Simulation summary

Crystal  Space group  System  Functional  Remark  Calculated width of the largest electronic gap close to EF [eV]  Calculated energy gap between occupied and unoccupied states [eV]  observed
Mg5ZnS6  Cmmm, orthorhombic  neutral vacant magnesium site (site 2 of 3), 24-atom supercell  LDA  doubtful: the moment doesn't fit the electron count, so bands are partly filled on this k-mesh  1.400  0.000  -
Mg2Cd3O5  C2/m  neutral O vacancy (next to 2 Cd and 4 Mg), 30-atom cell  PBE  -  1.140  1.140  -
LiAuF6  R-3, rhombohedral  gold-site silver, 1 out of 4  HSE06  -  2.995  2.995  -
Ag2InGaTe4  I-4, tetragonal  gallium-site titanium, 1 out of 5  r2SCAN  -  0.501  0.501  AgGa0.5In0.5Te2 (alloy, I-42d): band gap = 1.12 eV (film, 295 K, optical absorption edge)
ordered In0.25Ga0.75N  P3m1, trigonal  neutral interstitial hydrogen atom, 32-atom supercell  LDA  -  0.746  0.000  In0.25Ga0.75N (alloy, wurtzite, P63mc): band gap = 2.71 eV (film, spectroscopic ellipsometry)
GeSb2Te4  R3m, rhombohedral  -  PBE  -  0.333  0.333  -
Bi2InSbS2Te4  -  2D form  PBEsol0  -  1.905  1.905  -
RbSbF6  R-3, rhombohedral  neutral vacant fluorine site, 24-atom supercell  PBEsol  -  2.484  0.680  -
As2SSe2  -  sulfur-site phosphorus (1-fold site) in a sheet, with 25% phosphorus  rSCAN  -  0.916  0.000  -
wurtzite CdTe  P63mc  under +1.6% of biaxial strain in the (0001) plane  PBEsol  -  0.648  0.648  CdTe (P63mc): band gap = 1.47 eV (film, UV-Vis absorption)
ordered WS1.75Se0.25  P3m1, trigonal  sulfur-site iodine (site 1 of 7), 1 out of 28  PBE+D3(BJ)  -  0.252  0.000  -
ordered Sc0.5Al0.5N  P3m1, trigonal  -  B3LYP  -  4.848  4.848  -
CuCrS2  R3m, rhombohedral  -  r2SCAN  doubtful  0.519  0.519  CuCrS2 (R3m): band gap = 0.83 eV (nanostructure, UV-vis-NIR absorption)
Ge3Si3N8  P-6  neutral Ge interstitial, 28-atom cell  HSE03  -  3.192  0.764  -
Cu2ScGaO4  P-3m1  Ti substituting for Ga, 1 in 4  PBEsol  doubtful: the moment doesn't fit the electron count, so bands are partly filled on this k-mesh  0.981  0.000  -
SrTiO3  P4/mmm  under +1.5% of biaxial strain in the (001) plane  LDA  -  1.680  1.680  unstrained SrTiO3 (cubic perovskite, Pm-3m): band gap = 3.3 eV (indirect, approximate)